Computed values

[DFT-r2SCAN] Al3AsGaN2P in Pm, #6: mean atomic volume = 15.4 A^3/atom
[DFT-PBEsol] AuGaLaSr in F-43m, #216 (remark: without LO-TO splitting): maximum zone-center phonon frequency (no LO-TO splitting) = 133 cm⁻¹
[SevenNet-0 (machine-learned potential)] ordered Na0.5K0.5H in R3m, #160 (remark: without LO-TO splitting): maximum zone-center phonon frequency (no LO-TO splitting) = 726 cm⁻¹
[DD-r2SCANH] Cd3Mg2Te6Zn in P-4m2, #115: calculated energy gap = 2.53 eV
[DFT-PBEsol] Al5Ru in P-3m1, #164: elastic stiffness coefficient c33 = 190.0 GPa, elastic stiffness coefficient c44 = 42.84 GPa, Voigt-Reuss-Hill Poisson ratio ν_VRH = 0.281, longitudinal wave velocity of the polycrystalline aggregate = 6.511 km/s, transverse elastic wave velocity in the polycrystal = 3.594 km/s, Debye temperature (elastic) = 478.8 K
[DFT-HSE06] O6Sc2SnSr in R3, #146, at 4 GPa: calculated min. direct gap = 5.165 eV
[PET-OMat-S (machine-learned potential)] CoCrN2 in P63mc, #186 (remark: without LO-TO splitting): maximum zone-center phonon frequency (no LO-TO splitting) = 819 cm⁻¹
[PET-MAD-S 1.6 (machine-learned potential)] Ni3AgAu2In6 in R-3, +1.5% biaxial strain in the (0001) plane (remark: without LO-TO splitting): maximum zone-center phonon frequency (no LO-TO splitting) = 221 cm⁻¹
[DFT-PBEsol] 15R-SZn (remark: without LO-TO splitting): maximum zone-center phonon frequency (no LO-TO splitting) = 338 cm⁻¹ [observed: SZn (F-43m): highest zone-centre phonon 277 cm⁻¹ (Raman scattering at room temperature)]
[rVV10] Cl3Te in Cm, #8 (remark: without LO-TO splitting): maximum zone-center phonon frequency (no LO-TO splitting) = 294 cm⁻¹
[DFT-PBEsol] Hg3Mg3S4Te2 in P3m1, #156: arithmetic mean of the Voigt and Reuss shear moduli = 14.05 GPa, VRH Young's modulus = 38.48 GPa, elastic stiffness coefficient c11 = 70.31 GPa, elastic stiffness coefficient c12 = 42.45 GPa, elastic stiffness coefficient c13 = 34.03 GPa, elastic stiffness coefficient c33 = 80.67 GPa
[DFT-r2SCAN] AsPtY in P63mc, #186: min. optical phonon freq. at Γ (imag. as negative) = 63.62 cm⁻¹
[DFT-HSE06] BaHg3La2 in P4/mmm, #123: ΔHf = -0.58 eV atom⁻¹
[DFT-r2SCAN] Zr2InZn in P4/mmm: ΔHf = -0.35 eV atom⁻¹
[DFT-PBEsol] MgZrIrIn in F-43m: static dielectric constant = 36.8
[PBE0] BaCl4Fr2 in I4/mmm, #139: calculated min. direct gap = 6.334 eV
[PET-OMat-S (machine-learned potential)] Ga2Zn in Fm-3m, #225: mean atomic volume = 19.1 A^3/atom
[DFT-r2SCAN] BrCl5GeRb2 in I4mm, #107: CBM effective mass = 0.52 m0
[DFT-PBEsol] ordered SrSe0.5Te0.5 in R-3m, #166: mean atomic volume = 32.9 A^3/atom
[DFT-r2SCAN] LaPdPt2Si2 in P-3m1, #164: ρph(300 K) in the ab plane = 13.52 μΩ·cm, phonon-induced electrical resistivity in the c direction at 300 K = 231.3 μΩ·cm, electron-phonon coupling strength λ = 0.488, electronic mean free path at T = 300 K = 11.06 nm
[WC] CdNaO4P in I-4, #82: calculated min. direct gap = 3.739 eV
[DFT-PBEsol] AlMo5 in Cmmm, #65, on the lattice of Nb5Al: electron-phonon coupling strength λ = 0.813, electronic mean free path at T = 300 K = 2.098 nm
[DFT-r2SCAN] Ag2Ca3Mg in P4/mmm, #123: unit cell dimension a = 3.692 angstrom, unit cell dimension c = 11.92 angstrom, density = 3.682 g/cm3, nearest-neighbor distance averaged over all atoms = 3.231 angstrom, mean Ag–neighbor distance (8 nearest neighbors) = 3.196 angstrom
[DFT-HSE06] AgInSn in P42/mmc, #131: mean atomic volume = 24.9 A^3/atom
[DFT-r2SCAN] GaInPSb in P3m1, #156 (remark: without LO-TO splitting): maximum zone-center phonon frequency (no LO-TO splitting) = 310 cm⁻¹
[TASK] Cd2SeTe2Zn in I-4m2, #119: directional harmonic mean hole mass ⟨1/mh*⟩⁻¹ = 0.296 m0
[AM05+SOC] Si2VZr2 in P4/mbm, #127: DOS near EF (about ±0.2 eV) = 0.590 states/eV per atom
[DFT-HSE06] Al2GaInP2Sb2 in P2, #3, +2.4% biaxial strain in the (001) plane: min. optical phonon freq. at Γ (imag. as negative) = 63.96 cm⁻¹
[r2SCAN+rVV10] CdCl2FTl in P21/m, #11: mean atomic volume = 24.2 A^3/atom
[DFT-PBEsol] LaSe2 in Immm, #71: calculated energy gap = 0.81 eV [observed: LaSe2 (P21/c): band gap 1.06 eV (film, optical transmission)]
[DFT-PBEsol] AuIn2 in Fm-3m: DOS near EF (about ±0.2 eV) = 0.343 states/eV per atom, average vF = 11.62 10⁵ m/s
[DFT-HSE06] CuGa3La in Fmm2, #42: mean atomic volume = 19.3 A^3/atom [observed: CuGa3La (I4mm): volume 19.17 Å³/atom (293 K, diffraction)]